| Crystal | Symmetry | Case | Method | Remark | Result | observed |
|---|---|---|---|---|---|---|
| Hf2Ba2O5S | I4/mmm | uniaxial strain ε = -0.75% along [110] | PBE | - | orientationally averaged effective hole mass (harmonic average) 0.506 mₑ; energy difference ΔE with respect to the unstrained lattice 0.738 meV per atom; uniaxial normal stress (compression negative) -1.813 GPa | - |
| Bi4Mn2AlCa | Pmm2 | - | r²SCAN | - | magnetic moment per atom 0.00 μ_B/atom | - |
| Na2SnO3 | Cmcm | - | PBEsol | doubtful | orientationally averaged effective hole mass (harmonic average) 2.888 mₑ | - |
| Hf2PbCaO6 | P4/mmm | - | TPSS | doubtful | average electron effective mass 0.68 mₑ | - |
| HgZnCd2Mg2Te6 | C2 | under biaxial strain of +1% in the (100) plane | PBE+D3(BJ) | - | calculated bandgap 0.74 eV | - |
| ZnCaRb2F6 | P4/mmm | - | PBEsol | - | C33 124.1 GPa; C44 25.00 GPa | - |
| InF3 | Fm-3m | - | r²SCAN | - | formation energy from the elements -2.30 eV per atom | InF3 (R-3c): formation enthalpy -1189.9 kJ/mol (298 K) |
| SrSiCO | P3m1 | - | PBEsol | doubtful | average electron speed at the Fermi level 1.659 10⁵ m/s | - |
| MgCaB8 | Pmn2_1 | -1.5% (001) biaxial strain, out-of-plane dimension fixed | PBE | - | average nearest-neighbor distance 1.857 Å; shortest B nearest-neighbour distance 1.663 Å; d_max from B to its first coordination shell 1.863 Å | - |
| Mn4TaHf | P6_3/mmc | - | PBE | - | atomic volume 13.5 Å^3/atom | - |
| WMo3S4Se4 | Pm | -2% biaxial strain in the (001) plane | GFN1-xTB (tight binding) | doubtful: it relaxed to a cell whose proportions differ from the given one's by over 8% | orientationally averaged effective hole mass (harmonic average) 1.279 mₑ; energy difference ΔE with respect to the unstrained lattice 8.525 meV per atom; mean in-plane stress σ∥ (positive = tensile) -3.832 GPa | - |
| In4Ga4SSe7 | P3m1 | -0.75% biaxial strain in the (0001) plane | r2SCAN+D3(BJ) | - | calculated bandgap 1.10 eV | - |
| PtHfSi | Pnma | - | PBE | - | atomic volume 16.3 Å^3/atom | volume 15.91 Å³/atom (diffraction) |
| Li3SnC2 | Imm2 | - | vdW-DF-C09 | - | atomic volume 17.1 Å^3/atom | - |
| hexagonal tungsten mononitride | P-6m2 | - | AM05 | - | wavenumber of the lowest-lying optical phonon at the Brillouin zone centre (negative if imaginary) 482.7 cm^-1 | - |
| barium aluminum tantalate (Ba2AlTaO6) | P4/mmm | sheared by +1.8% between the [100] and [001] axes | r²SCAN | - | energy difference ΔE with respect to the unstrained lattice 1.731 meV per atom; τ_shear 2.396 GPa | - |
| β-Ge3N4 | P63/m | - | PET-MAD-S 1.6 (machine-learned potential) | - | atomic volume 12.3 Å^3/atom | - |
| Sn4Pt | Ccce | uniaxial strain ε = +1.5% along [001] | r²SCAN | - | electronic DOS in a window of about ±0.2 eV centered on the Fermi energy 0.278 states/eV per atom | - |
| RbBiF4 | R-3m | - | SevenNet-l3i5 (machine-learned potential) | - | formation energy from the elements -2.63 eV per atom | - |
| boron nitride (BN) | - | two-dimensional structure, under an in-plane biaxial strain of -1% | PBE | without LO-TO splitting | highest phonon wavenumber at q = 0 (without LO–TO splitting) 1396 cm^-1 | - |
| GeBi2Te4 | - | sheet | PBE | - | wavenumber of the lowest-lying optical phonon at the Brillouin zone centre (negative if imaginary) 22.41 cm^-1 | - |
| Ba2TiRuO6 | P4/mmm | -1% biaxial strain in the (001) plane | PET-OMat-S (machine-learned potential) | - | atomic volume 13.0 Å^3/atom | - |
| LiIn | Fd-3m | - | RPBE | doubtful: it includes the strain energy of another functional's geometry | formation energy from the elements -0.25 eV per atom | - |
| Sn2S3Se | Imm2 | uniaxial strain ε = +2.4% along [100] | PBEsol | - | atomic volume 24.2 Å^3/atom | - |
| AlB6N6As | Fmm2 | - | GFN1-xTB (tight binding) | - | atomic volume 11.4 Å^3/atom | - |
| Hf3WSe2Te6 | P3m1 | using the WMo3Se2Te6 cell parameters | revPBE | - | electronic DOS in a window of about ±0.4 eV centered on the Fermi energy 0.590 states/eV per atom | - |
| rhombohedral perovskite potassium niobate | - | uniaxial strain ε = +2% along [0001] | LDA | - | energy difference ΔE with respect to the unstrained lattice 3.228 meV per atom; uniaxial normal stress (compression negative) 4.159 GPa | - |
| Li8GeO6 | P6_3cm | uniaxial strain ε = +3% along [1-100] | rigid-ion Morse (force field) | - | energy difference ΔE with respect to the unstrained lattice 2.570 meV per atom; uniaxial normal stress (compression negative) 2.851 GPa | - |
| Mo3SSe3Te2 | - | two-dimensional structure, under an in-plane biaxial strain of +1% | PBEsol | - | energy difference ΔE with respect to the unstrained lattice 2.380 meV per atom; mean in-plane stress (σxx + σyy)/2 (negative in compression) 1.280 N/m | - |
| Au3TaS2Te2 | Cmm2 | -0.8% biaxial strain in the (010) plane | SCAN | - | orientationally averaged effective hole mass (harmonic average) 0.286 mₑ; energy difference ΔE with respect to the unstrained lattice 0.996 meV per atom; mean in-plane stress σ∥ (positive = tensile) -0.673 GPa | - |
| MnCoC2O6 | R-3 | -2.25% biaxial strain in the (0001) plane | AM05 | - | calculated bandgap 0.00 eV | - |
| TiCr3O6 | R3 | - | PBEsol | - | N(EF) 0.383 states/eV per atom; spin polarisation near the Fermi level -100 %; maximum site-projected spin moment 2.163 Bohr magnetons | - |